DFT results

hexagonal TiCdO3 (space group P6_3/mmc) by HSEsol => calculated smallest direct gap 2.55 eV, ρ_calc 5.79 g/cc, decomposition energy (negative if stable) 196 meV atom⁻¹ [experiment: TiCdO3 (orthorhombic, Pnma): density = 6.5 g/cm³ (298 K); TiCdO3 (Pnma): band gap = 2.8 eV (powder, diffuse reflectance)]
cubic Cr2NaO4 (space group Fd-3m) by DFT (r2SCAN) => largest atomic magnetic moment 2.17 μ_B, saturation magnetization 0.76 T, abs(P(EF)) 100 %, energy of the lowest non-ferromagnetic order relative to the ferromagnetic state 19 meV per magnetic atom
Pd12P11S13 (space group P1) by DFT (r2SCAN) => total magnetic moment per atom 0.00 Bohr magnetons per atom
CsCl-type MnV, (110) slab by DFT (r2SCAN) => γ_surf 2.24 J/m^2
Ti3Pt2N2 (space group R-3m) by DFT (r2SCAN) => volume 12.2 Å3/atom
tetragonal La2Sr29O32 (space group I4/mmm) by DFT (r2SCAN) => ρ_calc 5.03 g/cc, decomposition energy (negative if stable) 20 meV atom⁻¹, E_coh 5.41 eV atom⁻¹
OsSi2 (space group Cmce) by hybrid DFT (HSE06) => calculated smallest direct gap 1.56 eV, calculated band gap with SOC 1.40 eV [experiment: band gap = 1.4 eV (orthorhombic)]
tetragonal Ga4CuV2 (space group P4/mbm) by DFT (r2SCAN) => G 69 GPa, Young's modulus E 170 GPa
monoclinic CoMnC (space group P2_1/c) by DFT (r2SCAN) => G 82 GPa, Young's modulus E 216 GPa
orthorhombic GaLaO3 (space group Pnma) by r2SCAN+rVV10 => ρ_calc 7.25 g/cc, E_coh 6.18 eV atom⁻¹ [experiment: density = 7.208 g/cm³ (perovskite, from unit-cell volume)]
cubic Pt3Rh3Ni2 (space group Im-3m) by DFT (r2SCAN) => G 111 GPa, Young's modulus E 289 GPa
orthorhombic Ti2Bi2O7 (space group P2_12_12_1) by DFT (r2SCAN) => formation energy -2.41 eV atom⁻¹
trigonal YO (space group P-3m1) by DFT (r2SCAN) => volume 18.9 Å3/atom
Ni2SnTe2 (space group P63/mmc), (0001) surface by the study of adsorption in HSE06+D4 (starting from r2SCAN's structures) => E_ads of COOH (HSE06+D4) -0.13 eV, E_ads of HCOO (HSE06+D4) -0.06 eV, COOH adsorption energy minus HCOO adsorption energy using HSE06 with Grimme's D4 dispersion correction -0.07 eV
cubic CdCa3F8 (space group Pm-3m) by DFT (r2SCAN) => ρ_calc 4.00 g/cc, decomposition energy (negative if stable) 2 meV atom⁻¹, E_coh 4.99 eV atom⁻¹
rhombohedral Cu3Mg2CsP2 (space group R-3m) by DFT (PBEsol) => volume 21.3 Å3/atom